formula	symmetry	case	method	remark	result	experimental value
yttrium gallium garnet (Y3Ga5O12)	-	-	LAK	-	isotropic shear modulus 92.6 GPa; polycrystalline Young's modulus E 235 GPa; Poisson's ratio (polycrystalline average) 0.269; C11 284 GPa; C12 113 GPa; C13 113 GPa	shear modulus = 92 GPa (garnet, single crystal, average from measured elastic constants, Brillouin scattering), Young's modulus = 235 GPa (garnet, single crystal, average from measured elastic constants, Brillouin scattering), Poisson's ratio = 0.28 (garnet, single crystal, average from measured elastic constants, Brillouin scattering), C11 = 290.3 GPa (garnet, single crystal, 300 K), C12 = 117.3 GPa (ultrasonic velocities)
spinel zinc manganite	-	-	r2SCAN+U	-	volume per atom 11 A^3/atom	volume = 10.80 Å³/atom (diffraction)
chalcopyrite silver aluminium sulfide	-	-	r2SCAN meta-GGA	-	atomisation energy per atom 4.01 eV atom⁻¹	-
orthorhombic indium(III) telluride	Imm2, #44	on the r2SCAN+rVV10 structure	RPA	-	atomisation energy per atom 2.71 eV atom⁻¹	In2Te3 (F-43m): cohesive energy = 2.72 eV per atom (heats of formation)
cubic sodium iodide	Fm-3m, #225	-	RPBE	-	low-frequency dielectric constant 10	static permittivity = 7.28 (NaCl type)
CdI2-type cobalt bromide	-	-	vdW-DF-cx	-	B0 23 GPa	bulk modulus = 24.9 GPa
GdRh2Si2	I4/mmm	-	HSE06 hybrid DFT	-	heat of formation -1.3 eV atom⁻¹	-
tetragonal nickel tantalate	P4_2/mnm, #136	-	PBE+D3	-	heat of formation -2.4 eV atom⁻¹	-
cubic intermetallic Ni2NbSn	Fm-3m, #225	-	optB88-vdW	-	heat of formation -0.2 eV atom⁻¹	-
β-GaS	P63/mmc	-	r2SCAN meta-GGA	of the electrons alone, at long wavelengths	index of refraction (n) 2.36; birefringence 0.408	refractive index = 2.715 (at 633 nm)
monoclinic sodium vanadium oxide NaV2O4	C2/c, #15	-	B3LYP	-	calculated E_gap 1.7 eV	-
tetragonal scheelite BVO	-	on the r2SCAN structure	PBEsol-1/2	-	calculated E_gap 3.2 eV	-
orthorhombic rubidium antimonide RbSb	P2_12_12_1, #19	-	BLYP	-	heat of formation -0.5 eV atom⁻¹	formation enthalpy = -0.5182 eV/atom (298.15 K, National Bureau of Standards selected value)
tetragonal dimanganese antimonide	P4/nmm, #129	-	HSEsol	-	volume per atom 19 A^3/atom	volume = 18.17 Å³/atom (diffraction)
cubic intermetallic Ni2TiIn	Fm-3m, #225	-	r2SCAN meta-GGA	-	atomisation energy per atom 4.47 eV atom⁻¹	-
AlB2-type MgB2	P6/mmm	-	r2SCANh	the same as without the splitting, since it is a metal in r²SCANh	maximum Gamma-point phonon wavenumber with the LO-TO correction 729 cm-1	-